Crystal & Space group & System & observed & Method & Remark & Result \\
\hline
Ti$_{2}$NbAl$_{3}$ & P-6m2 & - & - & HSE & doubtful: it includes the strain energy of another functional's geometry & formation energy -0.26 eV/atom \\
Zr$_{3}$Sn & Pm-3m & - & Zr3Sn (Pm-3n): volume 22.31 Å³/atom (diffraction) & OFR2 & - & volume 21.8 Å³/atom \\
ordered Cs$_{0.5}$K$_{0.5}$LiTe & P4mm & - & - & GGA-PBEsol & - & elastic Debye temperature 163.3 K \\
Mg$_{4}$MnSe$_{2}$Te$_{3}$ & Imm2 & fixed Cd$_{4}$MnSe$_{2}$Te$_{3}$ cell & - & r2SCAN+rVV10 & - & net magnetic moment 0.50 μB/atom \\
6H-ZnS & P63mc & at 3 GPa & ZnS (6H, P63mc) at ambient pressure: band gap 3.84 eV & HSE & - & calculated smallest direct gap 3.492 eV \\
ordered Ba$_{0.5}$Ca$_{0.5}$Se & P6$_{3}$/mmc & fixed BaCaS$_{2}$ cell & - & LDA & - & calculated smallest direct gap 2.147 eV \\
Mg2Pb2SnS5 & R3m & - & - & r2SCAN+rVV10+SOC & - & volume 22.3 Å³/atom \\
WNi$_{3}$ & Pm-3n & - & - & HSE & - & lowest optical phonon at the zone centre (negative if imaginary) 112.5 cm⁻¹ \\
monoclinic Al₂Te₂ClBr & Cm & - & - & PET-OMAD-S+D3(BJ) (machine-learned potential) & - & bulk modulus 19 GPa \\
Mn3FeAl4 & P4/mmm & - & - & SevenNet-0 (machine-learned potential) & - & elastic constant C44 101.0 GPa; Poisson's ratio (Hill average) 0.315; longitudinal speed of sound in a polycrystal 6.443 km/s; transverse speed of sound in a polycrystal 3.349 km/s; elastic Debye temperature 481.6 K \\
Al$_{2}$InP$_{3}$ & P6$_{3}$22 & -1.2% equibiaxial strain in (10-10) & - & r²SCAN & without LO-TO splitting & highest zone-center phonon frequency 366 cm-1 \\
BaSb2O6 & C2/m & - & - & GGA-PBEsol & - & bulk modulus 81 GPa \\
Ba$_{2}$Sn & I4/mmm & - & - & GGA-PBEsol & doubtful & mean distance to the nearest neighbour 3.493 Å; lattice constant c 13.55 Å \\
La$_{2}$GaAl$_{2}$Ge & P-6m2 & - & - & LDA (VWN) & - & calculated band gap 0.00 eV \\
CaO$_{3}$ & Aea2 & - & - & Hartree-Fock & - & volume 12.6 Å³/atom \\
TaTiSi$_{2}$C$_{4}$ & P3m1 & - & - & r²SCAN & - & volume 12.0 Å³/atom \\